At the GFN1-xTB (tight binding) level, Ga₃AlNAs₃ (Pmm2) shows a V/N of 20.2 A^3/atom.
According to PET-MAD-S 1.6 (machine-learned potential), wurtzite InP (P6₃mc) ([11̄00] axis strained uniaxially by -0.75%) has a V/N of 25.6 A^3/atom. Measurements on unstrained InP (F-43m) find a volume of 25.41 Å³/atom (diffraction).
According to AM05, LiLaNI (R3m) has a V/N of 23.9 A^3/atom.
According to optB88-vdW, frankdicksonite (BaF₂) (-1.6% isotropic strain within the (110) plane) has a V/N of 19.4 A^3/atom. Experiment gives unstrained BaF2 (Fm-3m) a volume of 19.86 Å³/atom (diffraction).
According to LAK, TiNbAl₂ (P4/mmm) has a V/N of 16.7 A^3/atom.
At the Stillinger-Weber (force field) level, Cd5S2Se3 (R3m) shows a V/N of 26.5 A^3/atom.
At the DFT (LDA) level, KLiO (Cmce) shows a V/N of 13.6 A^3/atom.
According to DFT-HSE06, ScZrN (P-6m2) (+0.75% biaxial strain in the (11-20) plane) has a V/N of 16.0 A^3/atom.
At the DFT-r2SCAN level, IrAsTe (Pca2₁) shows a V/N of 19.9 A^3/atom.
According to DFT-r2SCAN, rhombohedral beta-CuCNS ([112̄0] axis strained uniaxially by +2%) has a V/N of 17.1 A^3/atom. Experimentally, unstrained CuCNS (Pbca) has a volume of 16.53 Å³/atom (diffraction).
According to DFT-r2SCAN, Cs2RbMg3H9 (R-3m) has a V/N of 16.1 A^3/atom.
At the DFT-PBEsol level, ordered Sn₀.₂₅Si₀.₇₅O₂ (Cmmm) shows a V/N of 8.9 A^3/atom.
At the DFT-HSE06 level, In2Ga2Sb3As (P3m1) (+3% biaxial strain in the (0001) plane) shows a V/N of 31.9 A^3/atom.
According to DFT-PBEsol, Cd₂SbAsS₄Br₂ (Cm) has a V/N of 23.3 A^3/atom.
According to SevenNet-l3i5 (machine-learned potential), BaCaGe4S10 (P1) has a V/N of 24.1 A^3/atom.
According to HSE06+D3(BJ), CrIrTe (Cmcm) has a V/N of 18.4 A^3/atom.
According to r2SCAN+rVV10, ordered Ba₀.₅Ca₀.₅Zn₀.₅Mg₀.₅ (F4̄3m) has a V/N of 32.2 A^3/atom.
According to AFQMC, zinc blende MgTe has a V/N of 33.4 A^3/atom. Measurements on MgTe (P63mc) find a volume of 33.00 Å³/atom (diffraction).
According to DFT-r2SCAN, CaMgS₂O₈ (R3̄) has a V/N of 11.1 A^3/atom.
According to PET-MAD-S 1.6 (machine-learned potential), MgZr2Rh (P4mm) has a V/N of 19.7 A^3/atom.
At the DFT-r2SCAN level, A15 Ta₃Sb shows a V/N of 18.3 A^3/atom. Experimentally, it has a volume of 18.24 Å³/atom (diffraction).
At the SevenNet-l3i5 (machine-learned potential) level, In₃PtSn₈ (Pm3̄m) shows a V/N of 30.8 A^3/atom.
According to PET-OMat-S (machine-learned potential), Ca2Au (Cmce) (-0.5% uniaxial strain along [100]) has a V/N of 34.6 A^3/atom.
According to PET-OMat-S (machine-learned potential), Ga (Cmcm) (at 6 GPa) (remark: doubtful: it relaxed to a cell whose proportions differ from the given one's by over 8%) has a V/N of 17.2 A^3/atom. Measurements on Ga (Cmcm) at ambient pressure find a volume of 18.68 Å³/atom (257 K, diffraction).